GaInSeTe (#160) was studied in PBE+D3(BJ), where its lattice parameter a equals 4.052 angstrom, its c-axis lattice parameter equals 24.97 angstrom, its calculated density equals 5.486 g/cm^3 and its mean nearest-neighbor separation equals 2.639 angstrom.
Ga₂In₃Sb₄As (#160) was studied in DFT-LDA, where its DOS within ~0.2 eV of EF equals 0.064 states/eV per atom.
A sheet of SiP was studied in PBEsol+D3(BJ), where its electron affinity (EA) equals 4.11 eV.
Within GGA-PBEsol, MoW₂Si₆ (#21) is found to have an E_form of -0.45 eV atom⁻¹.
Experiment gives unstrained SnO2 (rutile, P42/mnm) a band gap of 3.7 eV (0 K). Within PBE0@PBE, cassiterite (SnO₂) (uniaxially strained by -1.5% along [001]) is found to have a calculated bandgap energy of 3.58 eV.
Within PET-MAD-S 1.6 (machine-learned potential), AlLiS₂ (#156) is found to have an E_form of -1.34 eV atom⁻¹.
SiO₂ (#33) was studied in GGA-PBE, where its largest Si–ligand distance in the first coordination shell equals 1.627 angstrom.
Within GGA-PBEsol, Re₃V (#65) is found to have an E_form of 0.03 eV atom⁻¹.
Al₂GaSb₃ (#156) was studied in MACE-MPA-0 (machine-learned potential), where its volume per atom equals 29.9 Å³/atom.
Within PBE0@PBE, AgLaSTe (#14) (+1.6% equibiaxial strain in (010), other strain components zero) is found to have a calculated direct band gap of 2.195 eV.
Hf3ZrN4 (I4/mmm) was studied in PET-OMat-S (machine-learned potential), where its K0 equals 251 GPa.
Experimentally, ScN (rock salt, Fm-3m) at ambient pressure has a band gap of 1.2 eV (ARPES). Within DFT-LDA, rock-salt ScN (under an applied pressure of 10 GPa) is found to have a calculated bandgap energy of 0.00 eV.